{"compound": "Ga₄P₃As", "space_group": "No. 38", "system": "+0.75% uniaxial strain along [100]", "method": "DFT-LDA", "E_strained − E_unstrained [meV/atom]": 0.434, "stress along the uniaxial loading direction (positive for tension) [GPa]": 1.009}
{"compound": "Ba₃LaAs₂", "space_group": "No. 71", "method": "r2SCAN meta-GGA", "formation energy [eV atom⁻¹]": -1.0}
{"compound": "ScTaB₄", "space_group": "No. 47", "method": "DFT (PBE)", "maximum distance from B to its first-shell neighbors [Å]": 1.811}
{"compound": "BaSr₂P₂O₈", "space_group": "No. 166", "system": "+3% biaxial strain in the (0001) plane", "method": "DFT (PBE)", "strain component in the direction normal to (0001) [%]": -1.744}
{"compound": "Fe3Co4Pt", "space_group": "Cmmm", "system": "+2.4% uniaxial strain along [001], other dimensions held", "method": "AM05", "D(E) averaged from about 0.2 eV below to about 0.2 eV above EF [states/eV per atom]": 0.703, "spin polarization near the Fermi level [%]": -54.71, "highest spin moment of any atom [μ_B]": 2.767}
{"compound": "rhombohedral BiAlO₃", "space_group": "No. 161", "method": "CHGNet 0.3.0+D3(BJ) (machine-learned potential)", "mean atomic volume [A^3/atom]": 11}
{"compound": "GaB₃N₃Sb", "space_group": "No. 25", "method": "PBE+D3(BJ)", "formation energy [eV atom⁻¹]": 0.2}
{"compound": "Mg₄Zn₃O₇", "space_group": "No. 8", "system": "+3% uniaxial strain along [001]", "method": "DFT (PBEsol)", "length of lattice vector a [Å]": 13.03, "b lattice parameter [Å]": 2.983, "c [Å]": 7.558, "mass per unit volume [g/cc]": 4.967, "average distance from each atom to its closest neighbor [Å]": 2.116, "shortest Mg–neighbor distance in the first coordination shell [Å]": 2.105}
{"compound": "Pd₂NCl", "space_group": "No. 115", "system": "on the lattice of Pt2NCl", "method": "PET-OMat-S (machine-learned potential)", "compression modulus [GPa]": 94}
{"compound": "MgMn2O4", "space_group": "I41/a", "method": "r2SCAN meta-GGA", "remark": "not the ground state", "highest spin moment of any atom [μ_B]": 3.728}
{"compound": "Hf₂Ni₂Sn", "space_group": "No. 127", "system": "+2.25% uniaxial strain along [100], other dimensions held", "method": "MS2", "D(E) averaged from about 0.2 eV below to about 0.2 eV above EF [states/eV per atom]": 0.433}
{"compound": "GaIn₃O₆", "space_group": "No. 146", "method": "r2SCAN meta-GGA", "calculated direct band gap [eV]": 2.104}
{"compound": "β-Si₃N₄", "system": "-2.4% biaxial strain in the (10-10) plane, other dimensions held", "method": "DFT (PBEsol)", "average distance from each atom to its closest neighbor [Å]": 1.709, "shortest Si–neighbor distance in the first coordination shell [Å]": 1.707, "maximum distance from Si to its first-shell neighbors [Å]": 1.723}
{"compound": "Cs₂RbI₃", "space_group": "No. 139", "method": "PBE+D3(BJ)", "formation energy [eV atom⁻¹]": -1.8}
{"compound": "Ba₂ZrSnO₆", "space_group": "No. 123", "method": "DFT (PBE)", "length of lattice vector a [Å]": 4.224, "c [Å]": 8.377, "mass per unit volume [g/cc]": 6.452, "average distance from each atom to its closest neighbor [Å]": 2.270}
{"compound": "YAlO3", "space_group": "Imma", "system": "-0.75% uniaxial strain along [100]", "method": "DFT (PBEsol)", "mean atomic volume [A^3/atom]": 10, "measured": "unstrained YAlO3 (P63/mmc): volume = 12.34 Å³/atom (diffraction)"}
{"compound": "CaMgF₄", "space_group": "No. 63", "method": "DFT (PBE)", "calculated direct band gap [eV]": 5.800}
{"compound": "RbAgF₃", "space_group": "No. 221", "system": "started as I4/mcm", "method": "PBE+D3(BJ)", "D(E) averaged from about 0.4 eV below to about 0.4 eV above EF [states/eV per atom]": 0.259}
{"compound": "Cs2Au2Br3Cl3", "space_group": "Fmm2", "method": "PET-OMAD-S (machine-learned potential)", "remark": "without LO-TO splitting", "highest phonon wavenumber at q = 0 (without LO–TO splitting) [cm-1]": 329}
{"compound": "SnGe₆Pb", "space_group": "No. 6", "system": "-2% biaxial strain in the (100) plane", "method": "DFT (PBE)", "length of lattice vector a [Å]": 7.459, "b lattice parameter [Å]": 4.182, "c [Å]": 7.303, "mass per unit volume [g/cc]": 5.868, "average distance from each atom to its closest neighbor [Å]": 2.531, "shortest Pb–neighbor distance in the first coordination shell [Å]": 2.671}
{"compound": "TaSi₂", "space_group": "No. 139", "method": "PBE+SOC", "D(E) averaged from about 0.2 eV below to about 0.2 eV above EF [states/eV per atom]": 0.279, "⟨vF⟩ [10⁵ m/s]": 7.379}
{"compound": "CoPd₂Si₆", "space_group": "No. 71", "method": "MACE-MPA-0 (machine-learned potential)", "formation energy [eV atom⁻¹]": -0.3}
{"compound": "AlSc₂N₃", "space_group": "No. 164", "method": "DFT (PBE)", "calculated direct band gap [eV]": 1.873}
{"compound": "Cu₂ScAlO₄", "space_group": "No. 12", "method": "DFT (PBEsol)", "electron effective mass [m0]": 0.66}
{"compound": "SiSn", "space_group": "No. 160", "method": "DFT (PBE)", "mean atomic volume [A^3/atom]": 28}
{"compound": "Na₃Li₅CrO₆", "space_group": "No. 185", "method": "PBE+U", "formation energy [eV atom⁻¹]": -2.0}
{"compound": "SiSb₂O₇", "space_group": "No. 176", "method": "DFT (PBE)", "electron effective mass [m0]": 0.44}
{"compound": "WSTe", "space_group": "No. 187", "system": "+2% uniaxial strain along [1-100]", "method": "PBE+D3(BJ)", "mean atomic volume [A^3/atom]": 21}
{"compound": "alpha-cristobalite SiO₂", "method": "HSE06@PBE", "calculated direct band gap [eV]": 7.408, "measured": "SiO2 (P42/mnm): optical gap = 8.75 eV (single crystal, 290 K, optical absorption threshold)"}
{"compound": "Li₃Fe₂Si₂O₈", "space_group": "No. 7", "method": "PBE+U", "length of lattice vector a [Å]": 6.527, "b lattice parameter [Å]": 5.135, "c [Å]": 10.63, "β (conventional cell) [°]": 91.10}
{"compound": "As₂Te₃", "space_group": "No. 12", "method": "revPBE+D3(BJ)", "remark": "without LO-TO splitting", "highest phonon wavenumber at q = 0 (without LO–TO splitting) [cm-1]": 195, "measured": "highest zone-centre phonon = 200 cm⁻¹ (alpha, monoclinic, powder, 300 K, Raman spectroscopy)"}
{"compound": "GaBP2", "space_group": "P-4m2", "method": "PET-MAD-S 1.6 (machine-learned potential)", "mean atomic volume [A^3/atom]": 16}